Computed values

Crystal, Symmetry, observed, Theory, Result
zinc selenite, Pbca, "a = 6.225, b = 11.976, c = 7.188 Å (diffraction, on the paper's own axes)", HSE06, lattice constant a 6.273 Å; lattice constant b 11.932 Å; lattice constant c 7.443 Å
Rh2 Si1, Pnma, "a = 5.41, b = 3.93, c = 7.38 Å (X-ray diffraction, on the paper's own axes)", PBEsol, lattice constant a 5.361 Å; lattice constant b 3.921 Å; lattice constant c 7.393 Å
B2 RhGa, Pm-3m, a = 3.01 Å (CsCl type), MS2, lattice constant a 2.995 Å
Br1 Cu1 Se3, Pmna, "a = 14.363, b = 4.488, c = 7.696 Å (diffraction, on the paper's own axes)", optB88-vdW, lattice constant a 14.546 Å; lattice constant b 4.591 Å; lattice constant c 7.697 Å
O11 Pb2 Se2 V2, P-1, -, r²SCAN0, lattice constant a 6.849 Å; lattice constant b 7.161 Å; lattice constant c 9.829 Å; cell angle α 96.76 degrees; cell angle β 93.74 degrees; cell angle γ 95.88 degrees
trinickel disulfide, R32, "a = 5.746, c = 7.134 Å (heazelwoodite, rhombohedral)", r²SCAN+D3, lattice constant a 5.648 Å; lattice constant c 7.020 Å
defect stannite HgIn2Te4, -, "a = 6.17, c = 12.3 Å (defect stannite, 298 K)", HSE06, lattice constant a 6.262 Å; lattice constant c 12.838 Å
Ge3 Ti5, P63/mcm, "a = 7.54, c = 5.22 Å (D8_8)", r²SCAN+rVV10, lattice constant a 7.531 Å; lattice constant c 5.177 Å
diiron phosphide, P-62m, "a = 5.87, c = 3.45 Å (C22 type)", r2SCAN, lattice constant a 5.783 Å; lattice constant c 3.403 Å
alunite (KAl3(SO4)2(OH)6), -, a = 6.97 Å (alunite), RPBE, lattice constant a 7.161 Å; lattice constant c 18.716 Å
Tl2Cu2SnS4, Ibam, "a = 5.379, b = 11.268, c = 13.413 Å (175 K, diffraction, on the paper's own axes)", r²SCAN+D4, lattice constant a 5.278 Å; lattice constant b 11.405 Å; lattice constant c 13.527 Å
cesium hexafluorohafnate, P-3m1, "a = 6.39, c = 5 Å (diffraction)", LAK, lattice constant a 6.360 Å; lattice constant c 4.921 Å
RbC8, Fddd, "a = 4.926, b = 8.532, c = 22.471 Å (X-ray diffraction, on the paper's own axes)", MS2, lattice constant a 4.940 Å; lattice constant b 8.556 Å; lattice constant c 22.800 Å
Ag2CrO4, Pnma, "a = 10.065, b = 7.013, c = 5.538 Å (powder X-ray diffraction, on the paper's own axes)", PBE, lattice constant a 10.286 Å; lattice constant b 7.006 Å; lattice constant c 5.651 Å
D019 Sc3In, -, "a = 6.421, c = 5.183 Å (diffraction)", PBE+D3, lattice constant a 6.322 Å; lattice constant c 5.142 Å
alpha-phosphorus sesquisulfide, Pnma, "a = 10.456, b = 9.548, c = 13.625 Å (diffraction, on the paper's own axes)", SCAN, lattice constant a 10.634 Å; lattice constant b 9.661 Å; lattice constant c 14.257 Å